Calculated properties

formula & space group & method & result & measured \\
\hline
BSF & P63mc & HSE06+D3 & calculated lowest direct bandgap 5.99 eV; calculated density 2.53 g cm⁻³; E_compound − E_competing phases -5 meV atom⁻¹ & - \\
defect chalcopyrite Ga2MgSe4 & - & r2SCAN+rVV10 & calculated lowest direct bandgap 2.50 eV & band gap 2.96 eV (defect chalcopyrite-like, tetragonal, powder, 300 K, UV-Vis-NIR diffuse reflectance) \\
tetragonal SnAl2Te4 & I4 & HSE06 & calculated lowest direct bandgap 1.73 eV; calculated fundamental gap including spin–orbit effects 1.62 eV & - \\
rhombohedral AlScBiTe3 & R-3m & r2SCAN+D4 & calculated lowest direct bandgap 0.64 eV & - \\
orthorhombic Y2S3 & Pnma & r²SCAN & calculated lowest direct bandgap 0.99 eV & Y2S3 (monoclinic, P21/m): band gap 2.58 eV \\
rhombohedral MoSe2 & R3m & HSE06+D3 & calculated lowest direct bandgap 2.11 eV; calculated density 7.47 g cm⁻³; E_compound − E_competing phases -239 meV atom⁻¹ & MoSe2 (P63/mmc): smallest direct gap 1.47 eV (single crystal, optical absorption), density 6.9 g/cm³ \\
triclinic Sr4GeSiB4O14 & P1 & HSE06 & calculated lowest direct bandgap 6.41 eV & - \\
cubic BiAs3O6 & P4332 & HSE06 & calculated lowest direct bandgap 4.68 eV; calculated fundamental gap including spin–orbit effects 4.34 eV; calculated density 4.79 g cm⁻³; E_compound − E_competing phases 17 meV atom⁻¹ & - \\
tetragonal GeS2 & I-42d & HSE06 & calculated lowest direct bandgap 3.88 eV; calculated density 3.07 g cm⁻³; E_compound − E_competing phases 29 meV atom⁻¹ & GeS2 (orthorhombic, Fdd2): density 2.94 g/cm³ (single crystal) \\
rhombohedral MgGe3Se6 & R3 & HSE06 & calculated lowest direct bandgap 1.10 eV & - \\
monoclinic NbIrCa2O6 & P21/c & HSE06 & calculated lowest direct bandgap 2.52 eV; calculated fundamental gap including spin–orbit effects 2.37 eV & - \\
tetragonal BeCu2SiSe4 & I-42m & r²SCAN & calculated lowest direct bandgap 1.02 eV & - \\